{"formula": "TiC", "sg": "Fm-3m", "case": "on the lattice of VC", "xc": "MACE-MPA-0 (machine-learned potential)", "polycrystalline shear modulus in the Voigt-Reuss-Hill approximation [GPa]": 266.5, "aggregate Young's modulus Y (VRH) [GPa]": 661.2, "C11 [GPa]": 936.4, "C12 [GPa]": 169.5, "C44 [GPa]": 208.1, "Poisson's ratio (Hill)": 0.241, "measured": "unstrained TiC (Fm-3m): Young's modulus = 440 GPa, C11 = 512 GPa (single crystal), C44 = 175 GPa; unstrained TiC (cubic, Fm-3m): shear modulus = 182 GPa (293 K, polycrystal average from single-crystal data), C12 = 113 GPa (single crystal, 298 K); unstrained TiC (face centered cubic, Fm-3m): Poisson's ratio = 0.19"}
{"formula": "TiAlN2", "sg": "P3m1", "xc": "MACE-MPA-0 (machine-learned potential)", "polycrystalline shear modulus in the Voigt-Reuss-Hill approximation [GPa]": 70.16, "aggregate Young's modulus Y (VRH) [GPa]": 185.9, "C11 [GPa]": 309.2, "C12 [GPa]": 126.0, "C13 [GPa]": 141.6, "C33 [GPa]": 195.5, "measured": "Ti0.5Al0.5N (alloy): Young's modulus = 450 GPa (film, approximate, sputtered coating, residual stress -1.5 GPa)"}
{"formula": "As3Ga2In", "sg": "Imm2", "xc": "GFN1-xTB (tight binding)", "polycrystalline shear modulus in the Voigt-Reuss-Hill approximation [GPa]": 24.58, "aggregate Young's modulus Y (VRH) [GPa]": 64.94, "Poisson's ratio (Hill)": 0.321, "calculated Vickers hardness (empirical relation) [GPa]": 3.712, "aggregate compressional wave velocity V_P [km/s]": 4.142, "transverse sound velocity v_t of the polycrystalline aggregate [km/s]": 2.127}
{"formula": "Cd4Mg2Se7Zn", "sg": "R3m", "xc": "PET-OMAD-S (machine-learned potential)", "polycrystalline shear modulus in the Voigt-Reuss-Hill approximation [GPa]": 14.67, "aggregate Young's modulus Y (VRH) [GPa]": 40.16, "C11 [GPa]": 74.10, "C12 [GPa]": 40.60, "C13 [GPa]": 36.42, "C33 [GPa]": 82.55}
{"formula": "wurtzite indium mononitride", "sg": "P6_3mc", "xc": "DFT (PBE)", "remark": "doubtful", "polycrystalline shear modulus in the Voigt-Reuss-Hill approximation [GPa]": 52.94, "aggregate Young's modulus Y (VRH) [GPa]": 138.8, "C11 [GPa]": 199.8, "C12 [GPa]": 93.95, "C13 [GPa]": 76.40, "C33 [GPa]": 208.2, "measured": "C12 = 104 GPa (wurtzite, 300 K); InN (P63mc): C11 = 225 GPa (film, grazing-incidence inelastic x-ray scattering), C13 = 108 GPa (film, grazing-incidence inelastic x-ray scattering), C33 = 265 GPa (film, grazing-incidence inelastic x-ray scattering)"}
{"formula": "Cs2SnBr6", "sg": "Fm-3m", "case": "on the lattice of Cs2SnI6", "xc": "DFT (PBE)", "polycrystalline shear modulus in the Voigt-Reuss-Hill approximation [GPa]": 1.36, "aggregate Young's modulus Y (VRH) [GPa]": 3.52, "C11 [GPa]": 5.77, "C12 [GPa]": 1.34, "C44 [GPa]": 0.98}
{"formula": "Ga8S2Se3Te3", "sg": "P3m1", "xc": "MACE-MPA-0+D3(BJ) (machine-learned potential)", "polycrystalline shear modulus in the Voigt-Reuss-Hill approximation [GPa]": 18.93, "aggregate Young's modulus Y (VRH) [GPa]": 47.64, "C11 [GPa]": 72.43, "C12 [GPa]": 22.39, "C13 [GPa]": 15.95, "C33 [GPa]": 49.06}
{"formula": "MoN3Ti2", "sg": "P-3m1", "xc": "PET-MAD-S 1.6 (machine-learned potential)", "polycrystalline shear modulus in the Voigt-Reuss-Hill approximation [GPa]": 135.0, "aggregate Young's modulus Y (VRH) [GPa]": 347.3, "C11 [GPa]": 438.3, "C12 [GPa]": 157.8, "C13 [GPa]": 214.2, "C33 [GPa]": 385.1}